Computed values

According to r2SCAN+rVV10, Sb_{S} (site 3 of 3) in Pb6S5Se in Pmmm, No. 47 (substitution level 1/10) has a substitution energy of 2.3 eV. According to optB86b-vdW+U+SOC, GdMnSb2O8 in P2 has a magnetic moment of 0.9 μB/atom. According to SevenNet-0 (machine-learned potential), BeSiAs2 in Pmn21, No. 31 has a compression modulus of 65 GPa. At the EAM (force field) level, Pd3AuCu in C2/c shows a compression modulus of 172 GPa. According to r²SCAN, the strontium calcium germanide SrCa3Ge2 in Pmc21, No. 26 has an atomic volume of 29 Å³/atom. According to HSE06, Pd substituting for In in In2S3 in R-3c (1 in 12) has a calculated largest gap near E_F of 0.925 eV, a calculated gap between the highest occupied and lowest unoccupied levels of 0.000 eV, a M_tot per cell of 1 μ_B and a largest local magnetic moment (spin contribution) of 0.498 μ_B. Experimentally, undoped In2S3 (I41/amd) has a band gap of 2.12 eV (powder, optical characterisation). At the r²SCAN level, Ga2Al5P4As3 in R3m, No. 160 shows a calculated largest gap near E_F of 1.506 eV and a calculated gap between the highest occupied and lowest unoccupied levels of 1.506 eV. According to HISS, a (110) slab of Ag-Al compound Ag5Al4 in I4/mmm, No. 139 (12.3 Å slab) (remark: doubtful) has a density of electronic states g(E) within roughly 0.2 eV on either side of the Fermi level of 0.205 states/eV per atom.